cubic CdTe: calculated and measured properties

Young's modulus: expt.: 35.9 GPa (ceramic, 298 K, hot pressed); 36.5 GPa (polycrystal, 298 K, hot-pressed); 37 GPa (zincblende); 37.3 GPa | calculated: revPBE 34.4 GPa; HSE06 40 GPa; r2SCANh 39.6 GPa; bond-order (force field) 41.38 GPa; rev-vdW-DF2 32.54 GPa; RPBE 30.22 GPa; LDA 40.96 GPa; r2SCAN+D3(BJ) 37.66 GPa; BEEF-vdW 32.5 GPa; MACE-MPA-0+D3(BJ) (machine-learned potential) 28.93 GPa; PBE 35.6 GPa; PET-MAD-S 1.6 (machine-learned potential) 25.36 GPa; PBE0 40.6 GPa; revPBE+D3(BJ) 33.43 GPa
LO phonon: expt.: 171 cm⁻¹ (bulk, unstrained, Raman); 21 meV, or 169 cm⁻¹ (zincblende, approximate); 167 cm⁻¹ (zincblende, 298 K); 21.1 meV, or 170 cm⁻¹ (bulk) | calculated: r²SCAN 162 cm⁻¹; r2SCANh 164 cm⁻¹; PBE0 164 cm⁻¹; LDA 167 cm⁻¹; HSE06 163 cm⁻¹; PBE 154 cm⁻¹; HSEsol 169 cm⁻¹; r2SCAN0 168 cm⁻¹; r2SCAN+D3 166 cm⁻¹; HSE06+D3 175 cm⁻¹; PBE+D3 163 cm⁻¹; PBEsol 162 cm⁻¹; revPBE 149 cm⁻¹; r2SCAN+D4 165 cm⁻¹
Volume: expt.: 34.01 Å³/atom (diffraction) | calculated: SevenNet-l3i5+D3(BJ) (machine-learned potential) 34.75 Å³/atom; WC 33.93 Å³/atom; RPBE+D3 35.34 Å³/atom; HSE06 35.5 Å³/atom; PBEsol 34.22 Å³/atom; PBE 36.25 Å³/atom; B1WC 34 Å³/atom; mBEEF 35.41 Å³/atom; revTPSS 35.2 Å³/atom; OFR2 34.23 Å³/atom; PBE0 35.39 Å³/atom; r2SCAN+D3(BJ)+SOC 34.61 Å³/atom; PET-OMAD-S (machine-learned potential) 34.27 Å³/atom; LDA 32.96 Å³/atom